Calculated properties

At the HSE06 level, Ni2RhAl (space group P4/mmm) (remark: doubtful: it relaxed to a cell whose proportions differ from the given one's by over 8%) shows a net spin moment of 0.39 Bohr magnetons per atom. According to LDA, CrSnO$_2$ (space group P6$_3$/mmc, no. 194) (+0.75% biaxial strain in the (11-20) plane) has a net spin moment of 0.73 Bohr magnetons per atom. At the HSE06 level, La$_2$FeAlO$_6$ (space group I4/m, no. 87) (+1.5% biaxial strain in the (001) plane) (remark: not the ground state; doubtful: two programs disagree under PBEsol) shows a net spin moment of 0.50 Bohr magnetons per atom. According to PBEsol, SmIrPt (space group Imma, no. 74) (on the lattice of LaIrPt) has a net spin moment of 1.86 Bohr magnetons per atom. According to PBEsol, Mn$_3$AgAs (space group P$\bar{4}$m2, no. 115) has a net spin moment of 0.00 Bohr magnetons per atom. At the vdW-DF-cx+U level, barium scandium ruthenium oxide (Ba2ScRuO6) (space group Fm-3m) (remark: not the ground state) shows a net spin moment of 0.27 Bohr magnetons per atom. According to r²SCAN-L, MnFe$_2$Ni (space group I4/mmm, no. 139) (+2% biaxial strain in the (001) plane, other dimensions held) has a net spin moment of 2.18 Bohr magnetons per atom. According to rVV10, CuSeO$_3$ (space group P$\bar{1}$, no. 2) (at 4 GPa) (remark: not the ground state) has a net spin moment of 0.20 Bohr magnetons per atom. In experiments on CuSeO3 (Pnma) at ambient pressure, the saturation moment per atom is 0.16 μB (powder, SQUID magnetometry in 1 T). According to PBEsol, Fe$_2$Ni$_3$Pd (space group P4/mmm, no. 123) has a net spin moment of 1.23 Bohr magnetons per atom. At the HSE06 level, K$_2$FeGeTe$_4$ (space group I$\bar{4}$2m, no. 121) (+1% uniaxial strain along [001], other dimensions held) shows a net spin moment of 0.50 Bohr magnetons per atom. According to HSE06, MnHfSb2 (space group P-3m1) has a net spin moment of 1.15 Bohr magnetons per atom. At the MS1 level, Ni$_4$Au (space group R$\bar{3}$m, no. 166) shows a net spin moment of 0.63 Bohr magnetons per atom. At the WC level, Sr$_2$RuHgO$_6$ (space group C2/m, no. 12) shows a net spin moment of 0.20 Bohr magnetons per atom. At the HSE06 level, FeNbO$_4$ (space group Cmmm, no. 65) (remark: not the ground state) shows a net spin moment of 0.83 Bohr magnetons per atom. According to r2SCAN, CoPt2Ni (space group P2/m) (+2.4% biaxial strain in the (001) plane, other dimensions held) has a net spin moment of 0.85 Bohr magnetons per atom. At the r²SCAN+rVV10 level, NiSiO3 (space group R-3) (on the lattice of NiGeO3) shows a net spin moment of 0.40 Bohr magnetons per atom. According to MS-PBEl, Cr$_3$Cu$_2$ (space group I4/mmm, no. 139) (at 4 GPa) (remark: doubtful) has a net spin moment of 0.65 Bohr magnetons per atom. At the r2SCAN level, InFeB$_2$O$_6$ (space group R$\bar{3}$, no. 148) (+2% uniaxial strain along [11-20]) (remark: not the ground state) shows a net spin moment of 0.50 Bohr magnetons per atom. At the WC level, Cr3Al (space group Fm-3m) (remark: doubtful) shows a net spin moment of 0.74 Bohr magnetons per atom. At the SCAN+rVV10 level, LaCoAs (space group I41md) (on the lattice of LaRhAs) shows a net spin moment of 0.33 Bohr magnetons per atom. At the r²SCAN+rVV10 level, MnSnF$_6$ (space group R$\bar{3}$, no. 148) (remark: not the ground state) shows a net spin moment of 0.62 Bohr magnetons per atom. According to HSE06, MgYFe$_4$ (space group F$\bar{4}$3m, no. 216) has a net spin moment of 1.66 Bohr magnetons per atom. At the HSE06 level, YCrF$_6$ (space group R$\bar{3}$, no. 148) shows a net spin moment of 0.38 Bohr magnetons per atom. According to r²SCAN+rVV10, GeVTe$_3$ (space group R$\bar{3}$, no. 148) has a net spin moment of 0.40 Bohr magnetons per atom.